DFT results

According to DFT (r2SCAN), Zr23TaN12 (Pmm2) has a cell volume per atom of 16.0 A^3/atom. In the lab, CsK2Sc(PO4)2 (P-3m1) shows a volume of 14.72 Å³/atom (293 K, diffraction). At the DFT (r2SCAN) level, CsK2Sc(PO4)2 (P-3m1) shows a cell volume per atom of 14.7 A^3/atom. At the r2SCAN+rVV10 level, Sc2BiO (P4/nmm) shows a cell volume per atom of 19.9 A^3/atom. At the DFT (r2SCAN) level, Pt3Sn2Sb (Cmcm) shows a cell volume per atom of 20.4 A^3/atom. At the DFT (r2SCAN) level, Zr2Cu2Al (Cmmm) shows a cell volume per atom of 16.9 A^3/atom. In experiments on AgGaTe2 (I-42d), the volume is 29.51 Å³/atom (diffraction). At the r2SCAN+rVV10 level, silver gallium ditelluride (I-42d) shows a cell volume per atom of 30.1 A^3/atom. According to r2SCAN+rVV10, Bi3AuSe2 (I4/mmm) (spin polarization neglected) has a cell volume per atom of 27.6 A^3/atom. According to DFT (r2SCAN), NiAuIn2 (Fm-3m) has a cell volume per atom of 17.6 A^3/atom. At the HSEsol level, Al31Si16SbTe16 (P2) shows a cell volume per atom of 26.1 A^3/atom. At the r2SCAN+rVV10 level, Ce2Ag5CdTe6 (P1) shows a cell volume per atom of 28.8 A^3/atom. According to DFT (r2SCAN), NaTl-type LiCd has a cell volume per atom of 18.6 A^3/atom. At the r2SCAN+rVV10 level, potassium sulfhydrate (P2_1/m) shows a cell volume per atom of 22.4 A^3/atom. At the DFT (r2SCAN) level, UCoGa (P-62m) shows a cell volume per atom of 16.6 A^3/atom. According to r2SCAN+rVV10, Pd3GeP16F48 (R3m) has a cell volume per atom of 16.6 A^3/atom. At the r2SCAN+U level, Sr15Ni16CrO48 (P1) shows a cell volume per atom of 12.0 A^3/atom. At the DFT (r2SCAN) level, SrNi2Ge (P6_3/mmc) shows a cell volume per atom of 19.0 A^3/atom. At the DFT (r2SCAN) level, ordered W0.375Mo0.625 (Pmm2) shows a cell volume per atom of 15.7 A^3/atom. According to DFT (r2SCAN), Ca3SnTe4 (R-3m) has a cell volume per atom of 32.7 A^3/atom. According to DFT (r2SCAN), LiBiSiO4 (Pna2_1) has a cell volume per atom of 12.7 A^3/atom. In experiments on ScPd (Pm-3m), the volume is 17.69 Å³/atom (diffraction). According to DFT (PBEsol), B2 ScPd has a cell volume per atom of 17.4 A^3/atom. According to DFT (r2SCAN), CaThRh4 (F-43m) has a cell volume per atom of 18.0 A^3/atom. According to r2SCAN+rVV10, Hg2SeS (P-4m2) has a cell volume per atom of 27.3 A^3/atom. At the DFT (r2SCAN) level, ZnAlPS (R3m) shows a cell volume per atom of 20.1 A^3/atom. When Fe3O3(PO4) (R3m) is measured, the volume is 11.54 Å³/atom (diffraction). At the r2SCAN+U level, grattarolaite (Fe3O3(PO4)) (R3m) shows a cell volume per atom of 11.6 A^3/atom.